First-principles data

| Formula | Symmetry | Case | Theory | Remark | Result | lab value |
|---|---|---|---|---|---|---|
| Cd2SeTe | P-4m2 | - | BLYP | - | E_form -0.6 eV per atom | - |
| NbSiC2 | P3m1 | uniaxial strain ∥ [1-100]: -1.5% | DFT-PBEsol | - | mean atomic volume 12 Å³/atom | - |
| SnIn2S2Te2 | I-4m2 | - | PET-MAD-S 1.6 (machine-learned potential) | - | mean atomic volume 28 Å³/atom | - |
| Na2NBr | P-6m2 | - | r²SCAN+D4 | - | DOS near EF (about ±0.2 eV) 0.307 states/eV per atom | - |
| Sn2Si4C5Ge | Cm | +4.5% shear strain between [010] and [100] | DFT-r2SCAN | - | strain energy per atom 8.319 meV atom⁻¹; τ 4.345 GPa | - |
| MnNiCl4 | Cmmm | applied [001]–[010] shear of +2.25% | DFT-HSE06 | - | calculated band gap Eg 2.8 eV | - |
| NaSbVO4 | P4322 | - | DFT-r2SCAN | - | max. atomic spin moment ms 1.780 μ_B | - |
| Sn3SiC4 | P-43m | -0.5% (001) biaxial strain | DFT-PBEsol | - | calculated direct band gap 1.693 eV | - |
| Pb3CdSSe3 | R3m | - | DFT-PBEsol | - | lattice constant a 4.202 Å; c 40.99 Å; crystallographic density Dx 7.971 g/cm³; average distance from each atom to its closest neighbor 2.931 Å; minimum first-shell coordination distance d_min of Cd 2.850 Å; maximum first-shell bond length around cadmium 2.850 Å | - |
| CuCo3 | R-3m | - | DFT-PBE | doubtful | DOS near EF (about ±0.2 eV) 1.021 states/eV per atom; average Fermi velocity 2.999 10⁵ m/s | - |
| Ba2PSbSe6 | Fm-3m | - | revPBE+D3(BJ) | - | DOS near EF (about ±0.2 eV) 0.662 states/eV per atom | - |
| Mg3SeTe2 | Immm | - | DFT-PBEsol | - | harmonic mean of the directional hole effective masses 0.478 m₀ | - |
| LiTaF3 | P63/mmc | uniaxial ε_[1-100] = -2.4%, ε⊥ = 0 | DFT-r2SCAN | - | DOS near EF (about ±0.2 eV) 0.937 states/eV per atom; strain energy per atom 1.541 meV atom⁻¹; uniaxial tensile stress (negative in compression) -1.288 GPa | - |
| Na2MgHg | P63/mmc | - | r²SCAN+SOC | - | calculated band gap Eg 0.0 eV | - |
| CoGa4 | Im-3m | - | MACE-MPA-0 (machine-learned potential) | - | compression modulus 88 GPa | - |
| PbCaTi2O6 | I-42m | - | SCAN | doubtful | harmonic mean of the directional hole effective masses 1.199 m₀ | - |
| MgZnGe2O6 | R3 | uniaxial strain ∥ [11-20]: -1.2% | rigid-ion Morse (force field) | - | mean atomic volume 10 Å³/atom | - |
| Ni | - | - | DFT-r2SCAN | - | net magnetization 0.8 μ_B/atom | saturation moment per atom 0.606 μB (at absolute zero) |
| Ga4Sb3P | P-43m | on the lattice of In4Sb3P | DFT-PBEsol | - | average distance from each atom to its closest neighbor 2.686 Å; average Ga-site bond length (4 nearest neighbors) 2.757 Å | - |
| Fe3NiB4 | Pm | - | optB88-vdW | - | DOS near EF (about ±0.2 eV) 0.594 states/eV per atom; electron spin polarization in an energy window around EF -63.59 %; max. atomic spin moment ms 0.968 μ_B | - |
| orthorhombic Ca3Mn2O7 | Cmc21 | uniaxial strain ∥ [001]: +1.5% | DFT-PBEsol | - | max. atomic spin moment ms 2.636 μ_B; strain energy per atom 1.127 meV atom⁻¹; uniaxial tensile stress (negative in compression) 2.414 GPa | - |
| Sr2PtO2S2 | Imm2 | uniaxial strain ∥ [001]: -1% | DFT-PBE | - | lattice constant a 4.137 Å; lattice parameter b 4.609 Å; c 14.02 Å; crystallographic density Dx 5.796 g/cm³; average distance from each atom to its closest neighbor 2.276 Å; minimum first-shell coordination distance d_min of O 2.035 Å | - |
| WMoSe2Te2 | P3m1 | applied [11-20]–[0001] shear of +6.75% | optB88-vdW | doubtful: the differences between the cells may be largely numerical noise or rounding | electron effective mass m* 0.61 m₀ | - |
| NaLaTi2O6 | I-42m | - | DFT-PBE | doubtful | electron effective mass m* 0.79 m₀ | - |
| Mg2ZnO3 | P-3m1 | uniaxial ε_[0001] = +1.6%, ε⊥ = 0 | DFT-r2SCAN | - | electron effective mass m* 0.33 m₀ | - |
| wurtzite InSb | P63mc | +0.75% shear strain between [0001] and [11-20] | PET-OMat-S (machine-learned potential) | without LO-TO splitting | highest optical phonon frequency at Γ 163 cm^-1 | unstrained InSb (zinc blende, F-43m): highest zone-centre phonon 180 cm⁻¹ (Raman spectroscopy) |
| Sc2Ti2O7 | C2/m | -0.75% uniaxial strain along [100] | DFT-PBEsol | - | static dielectric constant κ 16 | - |
| NaInCu2O4 | Amm2 | - | MACE-MPA-0 (machine-learned potential) | - | mean atomic volume 12 Å³/atom | - |
| rhombohedral Sb2Se3 | R-3m | - | DFT (LDA) | - | mean atomic volume 26 Å³/atom | Sb2Se3 (Pnma): volume 26.92 Å³/atom (diffraction) |
| Ga6AsSb5 | Cm | - | DFT-r2SCAN | doubtful: the gap is so narrow that the bands may be inverted | harmonic mean of the directional hole effective masses 0.058 m₀ | - |
| Zr3TiSe8 | Amm2 | - | DFT-PBEsol | doubtful: it relaxed to a cell whose proportions differ from the given one's by over 8% | lowest zone-center optical phonon frequency (negative if imaginary) -65.39 cm^-1 | - |
| SrTaP2I | Ima2 | - | PET-OMAD-S (machine-learned potential) | - | E_form -0.7 eV per atom | - |